DFT results

Within r2SCAN, InNi2AgSb (space group #156) (in the CoNi2InSb lattice) is found to have a resistivity from phonons at 300 K (in the basal plane) of 5.919 μΩ cm, a resistivity from phonons at 300 K (along c) of 16.51 μΩ cm, an electron-phonon coupling constant λ of 0.177 and an electrons' mean free path at 300 K of 17.24 nm.

Within PBEsol, Sn5S2Te3 (space group #8) is found to have a lattice constant a of 7.452 Å, a lattice constant b of 4.301 Å, a lattice constant c of 17.55 Å, a density of 6.205 g/cm³, a mean distance to the nearest neighbour of 2.954 Å and a β of the conventional cell of 98.10 °.

Within vdW-DF-cx, ScHfPtPd (space group F-43m) (remark: doubtful: it includes the strain energy of another functional's geometry) is found to have an energy of formation of -0.9 eV/atom.

CuCd (space group #123) was studied in PBEsol, where its calculated band gap equals 0.0 eV.

Cd4PbS3Se2 (space group #12) was studied in PET-OMat-S (machine-learned potential), where its energy of formation equals -0.5 eV/atom.

Within LDA, AlGa2BP4 (space group #38) (-3% strain applied along the [010] axis) is found to have an energy relative to the unstrained cell of 8.779 meV/atom and a uniaxial stress, positive in tension of -5.310 GPa.

Within r2SCAN, Mo4ZrTa (space group #216) (in the HfZrMo4 lattice) (remark: without LO-TO splitting) is found to have a top optical phonon of 329 cm-1.

In2ScN3 (space group #71) was studied in r2SCAN, where its lowest optical phonon at the zone centre (negative if imaginary) equals 132.6 cm⁻¹, its mean lattice thermal conductivity at 300 K equals 13.30 W/(m K) and its mean lattice thermal conductivity at 300 K with a single isotope of each element equals 13.31 W/(m K).

Within r2SCAN, Ga3Al2N2As3 (space group R3m) (on the lattice of Ga3Al2N2P3) is found to have a calculated band gap of 0.0 eV.

Cs2Pd3Se4 (space group Fmmm) was studied in AM05, where its calculated band gap equals 1.1 eV.

titanium(II) telluride (space group #187) was studied in r2SCAN, where its volume equals 21 Å³/atom. When TiTe (P63/mmc) is measured, the volume is 20.34 Å³/atom (diffraction).

Within MACE-MPA-0 (machine-learned potential), Hf2NbC3 (space group P-3m1) (+0.8% uniaxial strain along [0001]) is found to have an energy relative to the unstrained cell of 1.114 meV/atom and a uniaxial stress, positive in tension of 3.673 GPa.

Pt2RuFe (space group #123) was studied in HSE06, where its calculated band gap equals 0.0 eV.

SnAg2MgSe4 (space group #121) was studied in HSE06 (remark: without LO-TO splitting), where its top optical phonon equals 278 cm-1.

TaPd2 (space group Immm) (-0.75% biaxial strain in the (100) plane) was studied in SevenNet-l3i5 (machine-learned potential), where its energy relative to the unstrained cell equals 1.078 meV/atom and its mean in-plane stress, positive in tension equals -1.433 GPa.

Ir6TiZr (space group #123) was studied in PET-MAD-S 1.6 (machine-learned potential) (remark: without LO-TO splitting), where its top optical phonon equals 236 cm-1.